Computed values

When the (11-20) surface plane of cadmium metagermanate in R-3c (10.6 Å film) is calculated with r²SCAN (remark: doubtful: the cells may differ in a second way, such as a distortion that only some of them made, so their differences needn't come from the stated change), the electron affinity (EA) is 4.82 eV.

We ran LDA on the (11-20) surface plane of OSSr$_{2}$ in R-3m (7.9 Å film) and found that its electron affinity (EA) is 1.36 eV.

We ran PBEsol on a neutral tellurium-site vacancy (V$_\text{Te}$) (site 7 of 9) in a sheet of Bi$_{5}$SbTe$_{9}$ (30-atom cell) (remark: doubtful) and found that its electron affinity (EA) is 4.29 eV.

We ran PBE on the (010) surface plane of N$_{2}$ScY in C2/m (8.3 Å film) and found that its electron affinity (EA) is 2.17 eV.

We ran LDA on the (11-20) surface plane of AsGaInN in R3m (7.4 Å film) and found that its electron affinity (EA) is 4.71 eV.

We ran PBEsol on the (001) surface plane of Mg$_{2}$O$_{3}$Zn in I4/mmm (6.3 Å film) and found that its electron affinity (EA) is 2.42 eV.

We ran PBE on the (10-10) surface plane of AsCaLi in P-62m (12.4 Å film) and found that its electron affinity (EA) is 2.13 eV.

We ran HSE06@PBE on the (001) surface of rock-salt YN in Fm-3m (9.8 Å film) and found that its electron affinity (EA) is 2.51 eV.

When an atomically thin sheet of ordered Bi$_{2}$Se$_{0.5}$Te$_{2.5}$ in Pm (1 layer) is calculated with PBE0@PBE (remark: doubtful), the electron affinity (EA) is 4.07 eV.

When the (100) surface of Cd5S3Se2 in I-4m2 (6.3 Å film) is calculated with PBEsol, the electron affinity (EA) is 4.15 eV.

When the (100) surface plane of alpha-cristobalite silica in P4$_{1}$2$_{1}$2 (5.1 Å film) is calculated with HSE06, the electron affinity (EA) is 2.47 eV. Experiment gives SiO2 (phase not stated) an electron affinity of 0.9 eV.

We ran rev-vdW-DF2 on an atomically thin sheet of S$_{3}$Se$_{2}$TeW$_{3}$ in Cm (1 layer) (remark: doubtful) and found that its electron affinity (EA) is 4.49 eV.

We ran PBEsol on the (001) surface plane of yttrium niobate in P2/c (7.9 Å film) and found that its electron affinity (EA) is 3.65 eV.

When the (11-20) surface of GaAlNP in R3m (5.3 Å film) is calculated with PBE, the electron affinity (EA) is 4.61 eV.

When an atomically thin sheet of MoSTe is calculated with PW91 (remark: doubtful), the electron affinity (EA) is 4.92 eV.

We ran PBE+D3(BJ) on an atomically thin sheet of HfPt$_{3}$Se$_{8}$ in P2/m (2 layers) and found that its electron affinity (EA) is 4.70 eV.

When an atomically thin sheet of SSeSn in Cm (1 layer) is calculated with PBE+D3 (remark: doubtful), the electron affinity (EA) is 5.36 eV.

We ran HSE06 on an atomically thin sheet of cadmium chloride in R-3m (4 layers) and found that its electron affinity (EA) is 4.02 eV.

When the (010) surface plane of ordered Sn$_{0.5}$Ge$_{0.5}$O$_{2}$ in Cmmm (9.8 Å film) is calculated with PBEsol, the electron affinity (EA) is 6.25 eV.

When an atomically thin sheet of Sb$_{2}$SeTe$_{2}$ in Pm (2 layers) is calculated with r²SCAN (remark: doubtful), the electron affinity (EA) is 4.55 eV.

We ran PBE+D3(BJ) on a sheet of In2SeS in P63mc (3 layers) (remark: doubtful) and found that its electron affinity (EA) is 4.56 eV.

We ran HSE06@PBE on the (100) surface of RbO in Immm (6.2 Å film) and found that its electron affinity (EA) is 1.10 eV.

When an atomically thin sheet of o-silicon phosphide (1 layer) is calculated with LDA, the electron affinity (EA) is 4.23 eV.

We ran PBE on the (001) surface plane of ordered Si$_{0.5}$Sn$_{0.5}$ in Pmma (12.2 Å film, hydrogen-capped) and found that its electron affinity (EA) is 4.15 eV.

When a (110)-cut slab of tin dioxide (about 7 Å thick) is calculated with PBEsol, the electron affinity (EA) is 5.35 eV.

We ran HSEsol on a sheet of HfZrSeS2O3 (remark: doubtful) and found that its electron affinity (EA) is 3.98 eV.

We ran LDA on the (11-20) surface plane of C$_{5}$Ge in P3m1 (5.5 Å film) and found that its electron affinity (EA) is 4.99 eV.

We ran PBEsol+D3(BJ) on an atomically thin sheet of ε-indium monoselenide (1 layer) and found that its electron affinity (EA) is 4.24 eV. In the lab, InSe (layered, R3m) shows an electron affinity of 4.45 eV (few layers).

We ran PBE0@PBE on the (10-10) surface plane of wurtzite zinc oxide in P6$_{3}$mc (8.5 Å film) and found that its electron affinity (EA) is 4.40 eV. In the lab, it shows an electron affinity of 4.6 eV (single crystal, (10-10) face, sputtered and annealed, extrapolated to time zero after annealing, ARUPS).

We ran r²SCAN on an atomically thin sheet of ordered W$_{0.5}$Mo$_{0.5}$Se$_{2}$ in Pmma (2 layers) and found that its electron affinity (EA) is 3.94 eV.

We ran PBEsol on the (10-10) surface plane of α-beryllium oxide (14.0 Å film) and found that its electron affinity (EA) is 1.35 eV. Experiment gives BeO (P63mc) an electron affinity of 1.5 eV.

We ran PBEsol on a sheet of GeCr2SiSe6 and found that its electron affinity (EA) is 4.81 eV.